Simulation summary

| Formula | Symmetry | Case | measured | Functional | Remark | Result |
|---|---|---|---|---|---|---|
| Hf1 N4 Ti5 | No. 2 | neutral V<sub>Ti</sub> (site 3 of 3), simulation box of 30 atoms | - | r2SCAN | - | mean density of states in a window of roughly ±0.4 eV centred on E<sub>F</sub> 0.526 states/eV per atom |
| Cu1 Pt1 Rh1 Ti1 | No. 2 | - | - | PET-OMat-S (machine-learned potential) | - | V/N 14 Å3/atom |
| ZrSnS4 | P21 | - | - | r2SCAN+D3(BJ)-ATM | - | V/N 22 Å3/atom |
| Ir1 Mg4 Pt1 Sn2 | No. 187 | Mn<sub>Ir</sub>, 1 out of 4 | - | r2SCAN+rVV10 | doubtful | substitutional energy 2.3 eV |
| In5AlAs4Sb2 | Pm | - | - | PET-OMAD-S (machine-learned potential) | - | enthalpy of formation -0.2 eV atom⁻¹ |
| YFeO<sub>3</sub> orthoferrite | - | - | a = 5.603, b = 7.641, c = 5.296 Å (powder XRD, on the paper's own axes), density 5.667 g/cm³ (perovskite, from unit-cell volume) | PBEsol | - | a-axis lattice constant 5.542 Å; unit-cell parameter b 7.365 Å; lattice parameter c 5.131 Å; calculated density 6.112 g/cc; mean nearest-neighbour distance 1.995 Å; minimum interatomic distance 1.916 Å |
| rhombohedral Bi2Se3 | R-3m | Ta substituting for Bi, 1 in 14 | - | TM | doubtful: the moment doesn't fit the electron count, so bands are partly filled on this k-mesh | net μ<sub>spin</sub> per cell 1.499 μ_B; largest on-site spin moment 0.692 μ_B |
| NaCaIrH6 | F-43m | neutral H interstitial, 72-atom cell, from the pure elements | - | N12 | doubtful: it includes the strain energy of another functional's geometry | formation energy 2.1 eV |
| Ti2WAl | P4/mmm | (110) surface, 6.8 Å film | - | rMS-RPBEl | - | workfunction 4.5 eV |
| hexagonal YGaO<sub>3</sub> | No. 185 | - | - | r2SCAN+rVV10 | doubtful: it includes the strain energy of another functional's geometry | enthalpy of formation -3.1 eV atom⁻¹ |
| As1 O1 Y1 Zn1 | No. 166 | neutral V<sub>As</sub>, simulation box of 32 atoms | - | PBEsol | doubtful: the moment doesn't fit the electron count, so bands are partly filled on this k-mesh | net μ<sub>spin</sub> per cell 0.555 μ_B; largest on-site spin moment 0.046 μ_B |
| BaAl2S4 | P4/nbm | (100) surface, 15.3 Å film | - | HSE06 | - | mean nearest-neighbour distance 2.396 Å; film thickness (nucleus to nucleus) 14.10 Å; minimum interatomic distance 2.242 Å |
| HfZrSe10 | Amm2 | - | - | optB88-vdW | - | V/N 27 Å3/atom |
| sodium hexachloropalladate(IV) (Na<sub>2</sub>PdCl<sub>6</sub>) | No. 148 | free-standing 2D crystal, 4-layer stack | - | r2SCAN+D3(BJ) | - | E<sub>vac</sub> − E<sub>CBM</sub> 6.2 eV |
| Ca2PtPd3Si4 | P-4m2 | neutral Pt-on-Pd antisite (5-fold site), 40-atom cell, from the pure elements | - | SCAN+rVV10 | doubtful: it includes the strain energy of another functional's geometry | formation energy -1.0 eV |
| Ga1 In9 Mg2 | No. 123 | Sn<sub>In</sub> (site 1 of 4), 5.56% Sn-doped | - | OFR2 | - | mean density of states in a window of roughly ±0.4 eV centred on E<sub>F</sub> 0.431 states/eV per atom |
| Bi1 Co1 La2 Zn1 | No. 123 | Au<sub>Zn</sub>, 1 out of 6 | - | r2SCAN | - | mean density of states in a window of roughly ±0.4 eV centred on E<sub>F</sub> 0.376 states/eV per atom |
| Sc2BiO2 | I4/mmm | - | - | r2SCAN | - | V/N 17 Å3/atom |
| Hf1 S9 Se1 Sn4 | - | neutral V<sub>S</sub> (site 2 of 9) in a sheet, 30-site supercell, all Δμ = 0 relative to the elemental phases | - | HSE06 | - | formation energy 1.8 eV |
| Si6 Ta1 Ti2 (001) | No. 21 | 6.5 Å slab | - | PBEsol | - | γ<sub>surf</sub> 2.2 J/m^2 |
| MgCd2ZnO4 | P2/m | neutral Zn vacancy, 32-atom cell, from the pure elements | - | PET-MAD-S 1.6 (machine-learned potential) | - | formation energy 5.5 eV |
| Ba1 Ca3 Pd1 | No. 107 | Au<sub>Pd</sub>, 1 out of 5 | - | r2SCAN | - | substitutional energy -0.3 eV |
| Heusler NbCo2Al | Fm-3m | (110) surface, 6.3 Å film | - | PET-OMat-S (machine-learned potential) | - | γ<sub>surf</sub> 2.0 J/m^2 |
| Ag1 Cl5 Na4 (11-20) | No. 166 | 7.9 Å slab | - | PBEsol | - | E<sub>vac</sub> − E<sub>CBM</sub> 2.6 eV |